Computed values

Compound & Space group & System & Functional & Remark & Result & expt. \\
\hline
rutile stannic oxide & - & - & revPBE+D3(BJ) & - & calculated band gap 0.32 eV & band gap 3.6 eV (n-type) \\
hexagonal RuAu & P$\bar{6}$m2 & - & DFT-r2SCAN & - & minimum optical phonon frequency ω$_{min}$ at the Γ point (imaginary modes negative) 95.13 cm-1 & - \\
B2 MgAg & Pm$\bar{3}$m & - & DFT-PBE & - & V/N 18.5 Å3/atom & volume 17.64 Å³/atom (diffraction) \\
γ-molybdenum monocarbide & P$\bar{6}$m2 & - & MACE-MPA-0 (machine-learned potential) & - & V/N 10.3 Å3/atom & - \\
tetragonal CaPd$_{2}$Si$_{2}$ & I4/mmm & - & DFT-PBEsol & without LO-TO splitting & highest Γ-point phonon frequency 380 cm-1 & - \\
tetragonal GaAlP$_{2}$ & P$\bar{4}$m2 & - & DFT-PBEsol & - & minimum optical phonon frequency ω$_{min}$ at the Γ point (imaginary modes negative) 117.7 cm-1; relative permittivity ε$_{r}$ (electronic contribution, averaged over directions) 9.498; mean long-wavelength refractive index 3.082 & - \\
tetragonal Al$_{2}$PSb & P$\bar{4}$m2 & at a pressure of 4 GPa & PBE+D3 & - & calculated band gap 0.52 eV & - \\
rutile magnesium fluoride & - & - & DFT-PBEsol & without LO-TO splitting & highest Γ-point phonon frequency 507 cm-1 & highest zone-centre phonon 515 cm⁻¹ (polarized Raman scattering at room temperature) \\
trigonal Ti$_{2}$RuAl & P3m1 & - & DFT-r2SCAN & - & ΔE$_{f}$ -0.27 eV atom⁻¹ & - \\
tetragonal ScAlN$_{2}$ & P4/nmm & - & DFT-r2SCAN & - & theoretical density 4.143 g cm⁻³; mean NN distance 2.007 angstrom; unit-cell edge length a 3.081 angstrom; unit-cell edge length c 8.440 angstrom; average of the 6 shortest interatomic distances from the Al site 2.115 angstrom & - \\
trigonal In$_{2}$AlN$_{3}$ & P$\bar{3}$m1 & uniaxial strain ε = -2.4% along [0001] & DFT-PBEsol & - & unit-cell edge length a 3.164 angstrom; unit-cell edge length c 7.611 angstrom; theoretical density 7.517 g cm⁻³; mean NN distance 2.193 angstrom; shortest center-to-vertex distance in the N coordination polyhedron 2.117 angstrom; maximum distance from N to its first-shell neighbors 2.296 angstrom & - \\
rock-salt CaSe & Fm-3m & +1% biaxial strain in the (001) plane & DFT-PBEsol & - & theoretical density 3.850 g cm⁻³; mean NN distance 2.924 angstrom; shortest center-to-vertex distance in the Ca coordination polyhedron 2.924 angstrom; maximum distance from Ca to its first-shell neighbors 2.963 angstrom; lattice strain Δd/d$_{0}$ of the (001) planes -0.316 % & unstrained CaSe (cubic, Fm-3m): density 3.8 g/cm³ (298 K) \\